DFT results

- Cs2Mg4Sb2Si (I4/mmm): r2SCAN heat of formation -0.54 eV/atom
- MnFeCu (P4/nmm): r2SCAN heat of formation 0.04 eV/atom
- Ti4MnSi3 (I4/mcm): r2SCAN heat of formation -0.74 eV/atom
- europium fluorobromide (EuBrF) (P4/nmm): BEEF-vdW heat of formation -3.06 eV/atom
- Li2Ba2Te3 (R-3m): PBE heat of formation -1.47 eV/atom
- Y-Ga compound YGa (I4_1/amd): r2SCAN heat of formation -0.76 eV/atom; vs experiment: YGa (Cmcm): formation enthalpy = -140 kJ/mol (powder, high-temperature direct synthesis calorimetry)
- barium scandium vanadium oxide (Ba2ScVO6) (R-3m): r2SCAN+rVV10 heat of formation -3.24 eV/atom
- thulium indium fluoride (TmInF6) (P-6): r2SCAN heat of formation -3.64 eV/atom
- cesium tin iodide (Cs2SnI) (I-4): r2SCAN+rVV10 heat of formation -1.05 eV/atom
- Li2ReCl6 (C2/m): r2SCAN+rVV10 heat of formation -1.35 eV/atom
- CaAlTaO5 (C2/c): r2SCANh heat of formation -3.34 eV/atom
- BBeLiN2 (P4_2/m): PBE heat of formation -0.83 eV/atom